| crystal | symmetry | case | functional | theoretical bandgap energy [eV] | lab value |
|---|---|---|---|---|---|
| hexagonal Ta₂NbN₃ | P6̄2m | - | RPBE | 0.0 | - |
| tetragonal Pb₂TiSnO₆ | I4/m | - | LDA | 2.3 | - |
| hexagonal Rb₆AuCuO₂ | P6̄m2 | - | GGA-PBEsol | 1.1 | - |
| tetragonal LaTaTe | P4/nmm | under 2 GPa pressure | PW91 | 0.0 | - |
| monoclinic Pt₂GeSi | P2₁/m | biaxially strained by +1.5% in the (010) plane, cell otherwise fixed | RPBE | 0.0 | - |
| SnSb₂S₂Te₂ | - | nanosheet, in-plane strain: +2%, biaxial | HSE06@PBE | 0.5 | - |
| monoclinic In₃AlN₄ | Cm | -1.5% (001) biaxial strain | TPSS | 0.2 | - |
| trigonal BNO₄ | P3₁21 | - | mBJ | 7.2 | - |
| tetragonal CsKAgGaCl₆ | P4₂/mmc | at the lattice parameters of CsKAgInCl₆ | GGA-PBE | 0.5 | - |
| hexagonal InTe | P6₃/mmc | uniaxial [112̄0] strain of +1.5%, laterally clamped | PBE0 | 1.3 | InTe (P63/mmc): band gap 1.8 eV (film, 2 layers, scanning tunnelling spectroscopy) |
| monoclinic GeSi₅N₈ | Pm | uniaxial [100] strain of +2%, laterally clamped | PBE+D3(BJ) | 3.8 | - |
| hexagonal BP | P6̄m2 | - | HSE06 | 1.1 | BP (adamantine, F-43m): band gap 2.0 eV (300 K) |
| trigonal Ga₃AlN₄ | P3m1 | - | GGA-PBEsol | 2.3 | Al0.25Ga0.75N (alloy, amorphous): optical gap 4.1 eV (film, from transmission cutoff near 300 nm, UV-visible transmission) |
| W3Pt | P2/m | - | revPBE | 0.0 | - |
| Fe2Co4InPb | R-3m | - | GGA-PBE | 0.0 | - |
| Zn4TeSe3 | P-43m | at 2 GPa | r2SCAN+D3(BJ) | 1.7 | - |